Calculated properties

- Mg2Be2Zn3S7 [Cm]: DFT-r2SCAN cell volume per atom 19 Å³/atom
- SbSBr [P3m1]: rev-vdW-DF2 cell volume per atom 28 Å³/atom [lab value: SbSBr (Pnma): volume 26.75 Å³/atom (diffraction)]
- CoGaAl [P42/mmc], +2% uniaxial strain along [001]: DFT-r2SCAN cell volume per atom 15 Å³/atom
- W3GaC2 [P6_3/mmc, #194], -0.8% (0001) biaxial strain: DFT-PBEsol cell volume per atom 12 Å³/atom
- LaNi2S4 [I4_1/a, #88]: DFT-HSE06 cell volume per atom 19 Å³/atom
- Y2In4O9 [Cm, #8], +2% (001) biaxial strain: DFT-r2SCAN cell volume per atom 13 Å³/atom
- HfTiZr4Si4 [P4/m, #83], +2% (001) biaxial strain: DFT-r2SCAN cell volume per atom 18 Å³/atom
- Sn2BeCd3Se6 [P3m1]: DFT-PBEsol cell volume per atom 29 Å³/atom
- Y4LuSb5 [I4/m, #87]: DFT-r2SCAN cell volume per atom 30 Å³/atom
- Mg5Y [P4/mmm, #123]: DFT-r2SCAN cell volume per atom 24 Å³/atom
- NbW2Pt2Al4 [C222, #21], at p = 4 GPa: r²SCAN+SOC cell volume per atom 15 Å³/atom
- Cs2SnCl2At2 [I4/mmm, #139]: PET-MAD-S 1.6 (machine-learned potential) cell volume per atom 44 Å³/atom
- Cd2OSe [P4/nmm]: MS1 cell volume per atom 19 Å³/atom
- Ba4Pd4Li3AgZn4 [R3m, #160]: BEEF-vdW cell volume per atom 26 Å³/atom
- TiNi5Cu2 [I4/mmm], -1.6% biaxial strain in the (001) plane: MACE-MPA-0 (machine-learned potential) cell volume per atom 12 Å³/atom
- Y2MnZrS6 [R3, #146], -1.6% (10-10) biaxial strain: PET-OMat-S (machine-learned potential) cell volume per atom 23 Å³/atom
- MnN2O2 [P-3m1]: rev-vdW-DF2 cell volume per atom 12 Å³/atom
- Mg2C3 [Pnnm, #58], at p = 3 GPa: DFT-HSE06 cell volume per atom 12 Å³/atom
- Pb7S3Se3Te [R3m], +2% biaxial strain in the (0001) plane: DFT-PBEsol cell volume per atom 28 Å³/atom
- Ru5Rh [C2/m], +1.2% biaxial strain in the (001) plane: DFT-r2SCAN cell volume per atom 14 Å³/atom
- W4Cr9 [R-3m, #166], -2.4% (0001) biaxial strain: r²SCAN+rVV10 cell volume per atom 12 Å³/atom
- Zn2Hg2SSe2Te [Amm2, #38]: DFT-PBEsol cell volume per atom 26 Å³/atom
- h-BN [P63/mmc], -1.2% uniaxial strain along [1-100]: DFT (LDA) cell volume per atom 9 Å³/atom [lab value: unstrained BN (P63/mmc): volume 9.04 Å³/atom (diffraction)]
- C6H4ClNO [P2_1, #4], at p = 1.5 GPa: PET-OMat-S+D3(BJ) (machine-learned potential) (remark: doubtful: it relaxed to a cell whose proportions differ from the given one's by over 8%) cell volume per atom 10 Å³/atom
- NaLaIn2I6 [R3, #146], uniaxial [0001] strain of -4.5%: PET-OMat-S (machine-learned potential) cell volume per atom 46 Å³/atom
- 3R-AgGaO2, uniaxial [0001] strain of -0.8%: CHGNet 0.3.0 (machine-learned potential) cell volume per atom 13 Å³/atom [lab value: unstrained AgGaO2 (Pna21): volume 13.59 Å³/atom (293 K, diffraction)]
- MgSn2HgSe4 [Cmmm, #65]: PET-OMat-S (machine-learned potential) cell volume per atom 25 Å³/atom
- V5Al4 [I4/mmm, #139], -1% (110) biaxial strain: DFT-PBEsol cell volume per atom 14 Å³/atom
- K5PtCuO2 [P4/mmm, #123]: DFT-PBEsol cell volume per atom 28 Å³/atom
- C2H6Hg [P2_1/c, #14]: HSE06+D3 cell volume per atom 11 Å³/atom
- Ti2CdCl4 [C2/m, #12]: DFT-PBEsol cell volume per atom 24 Å³/atom
- Ag2Ni [P-3m1, #164]: DFT-r2SCAN cell volume per atom 15 Å³/atom